Computed values

Within PBE+U, Ba3Ta2CrO9 (No. 12) is found to have a volume of 14.3 Å3/atom.
NiIn5 (No. 140) (ε_biax = -0.75% in the (001) plane) was studied in LDA, where its density of electronic states g(E) within roughly 0.4 eV on either side of the Fermi level equals 0.366 states/eV per atom.
Within PBEsol, CdZnS2 (No. 156) is found to have a lattice constant a of 3.937 Å, a cell parameter along the c axis of 19.60 Å, a volumetric mass density of 4.579 g/cm³, an average nearest-neighbor distance ⟨dNN⟩ of 2.384 Å, a minimum distance from S to its nearest neighbors of 2.315 Å and a maximum first-shell bond length around sulfur of 2.514 Å.
Within PBEsol, Ca5Bi2OSe (No. 123) is found to have a K0 of 49 GPa.
Within LDA, FeMg2Al3Ga3 (No. 189) is found to have a density of electronic states g(E) within roughly 0.2 eV on either side of the Fermi level of 0.556 states/eV per atom.
As4Te5 (No. 11) was studied in B3LYP, where its calculated direct gap Eg,dir equals 1.975 eV.
Within SCAN+rVV10, CaMgGa4 (No. 191) is found to have a formation energy of -0.39 eV per atom.
Within r2SCAN, Ti3NbRu2 (No. 123) (in the Ti3NbCo2 lattice) is found to have a density of electronic states g(E) within roughly 0.2 eV on either side of the Fermi level of 0.566 states/eV per atom, a VRH shear modulus G of 102.6 GPa, a VRH Young's modulus of 270.0 GPa, an elastic tensor component C11 of 447.8 GPa, an elastic tensor component C12 of 167.1 GPa and an elastic tensor component C13 of 161.4 GPa.
Ca2N2Cl (No. 15) was studied in PET-MAD-S 1.6 (machine-learned potential), where its K0 equals 50 GPa.
Within PET-MAD-S 1.6 (machine-learned potential), AuSn (Cmmm) is found to have a ΔE (vs. P4/mmm phase) of 0.00 meV/atom.
Within r2SCAN, Ga7AlP4As4 (No. 160) is found to have a formation energy of -0.50 eV per atom.
Within MN15-L, 1T-tantalum disulfide is found to have a calculated bandgap of 0.00 eV.
HfZrNi2Si4 (P4mm) (at 6 GPa) was studied in HSE06, where its volume equals 14.3 Å3/atom.
Within r2SCAN+D3(BJ), Bi4As2O3 (P-3m1) is found to have a volumetric mass density of 9.371 g/cm³, an average nearest-neighbor distance ⟨dNN⟩ of 2.543 Å, a lattice constant a of 3.859 Å, a cell parameter along the c axis of 14.20 Å and an average O-site bond length (first coordination sphere) of 2.492 Å.
Ti3Sn (No. 63) was studied in PBEsol, where its density of electronic states g(E) within roughly 0.2 eV on either side of the Fermi level equals 0.958 states/eV per atom.
In2Ga2B4AsP7 (No. 1) (ordered, space group P1, 17% unlike pairs) was studied in r2SCAN (remark: doubtful: a label or description may not fit the structure that was computed), where its formation energy equals -0.19 eV per atom.
Within MACE-MPA-0 (machine-learned potential), SrAg3Ga (No. 107) (remark: doubtful: it relaxed to a cell whose proportions differ from the given one's by over 8%) is found to have an elastic tensor component C44 of 14.47 GPa, a Poisson's ratio (Voigt–Reuss–Hill average) of 0.391, a longitudinal sound velocity vl (polycrystalline) of 2.959 km/s, a transverse elastic wave velocity in the polycrystal of 1.251 km/s and a ΘD (elastic) of 146.9 K.
Within MS0, Cd2Mg4S5Se (No. 156) (applied [11-20]–[0001] shear of +3%) is found to have a harmonic mean of the directional hole effective masses of 0.499 mₑ.
Within r2SCAN+D3(BJ), RbMg4Bi3 (No. 123) is found to have a calculated direct gap Eg,dir of 1.040 eV.
Ta2MoS4Se2 (No. 156) was studied in rev-vdW-DF2, where its density of electronic states g(E) within roughly 0.2 eV on either side of the Fermi level equals 0.608 states/eV per atom.
CoPdGe2Si2 (No. 166) was studied in MACE-MPA-0 (machine-learned potential), where its volume equals 15.7 Å3/atom.
CoPt2In3 (No. 164) was studied in PBEsol+SOC, where its magnetic moment equals 0.19 μB per atom.
HfZr3Co4Ni4In4 (No. 215) was studied in HSE06, where its density of electronic states g(E) within roughly 0.4 eV on either side of the Fermi level equals 0.146 states/eV per atom, its degree of spin polarisation around EF equals 81.62 % and its largest atomic spin magnetic moment equals 1.789 μ_B.
Within PBEsol, inverse perovskite Sc3InN is found to have a volume of 17.2 Å3/atom. Experimentally, Sc3InN (Pm-3m) has a volume of 17.60 Å³/atom (diffraction).